Calculated properties

Crystal, Space group, System, Functional, Remark, Result, expt.
PtSbAs, P213, -, SevenNet-l3i5 (machine-learned potential), -, bulk modulus 112 GPa, -
CuAuAg7, P312, -, DFT-PBEsol, -, longitudinal speed of sound in a polycrystal 3.864 km/s; transverse speed of sound in a polycrystal 1.694 km/s; elastic Debye temperature 225.3 K, -
LaAgOSe, P4/nmm, "(100) facet, 6.1 Å thick layer", HISS, -, electron affinity 2.5 eV, -
Sc₅IrZn₄, P4/mmm, "Mn_Sc (site 1 of 3), 1-in-20 replacement", DFT-r2SCAN, "doubtful: the cells may be in different spin or electronic states, so their differences needn't come from the stated change", density of states within about 0.4 eV of the Fermi level 0.597 states/eV per atom, -
NbCo, Pnma, -, vdW-DF, -, calculated band gap 0.0 eV, -
Mg₂HgZn₂Se₅, R3m, "(112̄0) facet, 8.3 Å thick layer", DFT-r2SCAN, -, surface energy 0.4 J/m², -
Ru2Co, P-3m1, "(0001) surface, 12.6 Å film", DFT-PBEsol, -, net magnetic moment 0.3 μB per atom, -
WRu₁₂, Im3̄, "(001) facet, 7.1 Å thick layer", DFT-r2SCAN, -, mean distance to the nearest neighbour 2.465 Å; distance between the film's outermost nuclei 5.892 Å; shortest distance between two atoms 2.440 Å, -
EuMgAl3, F222, -, PET-OMat-S (machine-learned potential), -, bulk modulus 51 GPa, -
HfZr12Zn3, P4/mmm, "neutral Zr vacancy (site 2 of 5), 32-atom cell", DFT-r2SCAN, -, density of states within about 0.4 eV of the Fermi level 0.986 states/eV per atom, -
Ta₂WN₃, P3, "neutral V_Ta (6-fold site), 36-atom cell, chemical potentials of the pure elements", DFT-r2SCAN, -, formation energy -0.1 eV, -
Zn₂In₂GaGe, P1, -, SOGGA11, -, density of states within about 0.4 eV of the Fermi level 0.375 states/eV per atom, -
MoReSn₂S₈, P1, "Ge_Sn (site 1 of 2), 1-in-6 replacement", PET-MAD-S 1.6 (machine-learned potential), doubtful: it includes the strain energy of another functional's geometry, substitution energy 0.4 eV, -
FrVN₂, Fd3̄m, "Ta_V, 1-in-8 replacement", DFT-HSE06, -, lattice constant a 8.392 Å; mean distance from the doped site to its 4 nearest neighbours 1.925 Å; change in volume per atom 2.531 %, -
SrTiPd₆, P4/mmm, "neutral V_Sr, 32-atom cell, chemical potentials of the pure elements", r2SCAN+SOC, doubtful: it includes the strain energy of another functional's geometry, formation energy 3.1 eV, -
Ti2V3W, R-3m, -, HSE12s, doubtful: it relaxed to a cell whose proportions differ from the given one's by over 8%, volume 15 Å³ per atom, -
TaIrGe, P4̄3m, -, DFT-PBEsol, "doubtful: the average over energy may be far from the value at the Fermi level itself, and can even change the other way", density of states within about 0.4 eV of the Fermi level 0.437 states/eV per atom, -
ScCoZn, P31m, "Ir_Co (next to 6 Sc and 3 Zn), 1-in-9 replacement", DFT-r2SCAN, -, lattice constant a 6.654 Å; lattice constant c 3.581 Å; mean distance from the doped site to its 9 nearest neighbours 2.686 Å; change in volume per atom 1.295 %, -
Bi₂WO₆, C2/m, -, DFT-PBEsol, -, volume 14 Å³ per atom, volume = 14.40 Å³/atom (diffraction)
InAu₂Sb, Pmmn, "(100) facet, 4.4 Å thick layer", DFT-PBEsol, -, density of states within about 0.2 eV of the Fermi level 0.759 states/eV per atom, -
Li₂MgZnN₂, R3m, "neutral Zn_N (next to 4 Li, 3 Mg and 1 Zn), simulation box of 24 atoms", DFT-r2SCAN, doubtful, net spin moment of the cell 1.062 μB, -
Mg₂PdSn₂, I4₁/amd, -, MACE-MPA-0 (machine-learned potential), -, volume 22 Å³ per atom, -
HfTiN₂, I4₁/amd, "neutral V_Ti, simulation box of 32 atoms", OFR2, -, density of states within about 0.4 eV of the Fermi level 0.356 states/eV per atom, -
VNi₇, P6̄m2, "neutral v_Ni (site 1 of 3), simulation box of 24 atoms", DFT-PBEsol, -, density of states within about 0.4 eV of the Fermi level 1.474 states/eV per atom; spin polarisation near the Fermi level -7.34 %; net spin moment of the cell 1.389 μB; largest spin moment on one atom 0.188 μB, -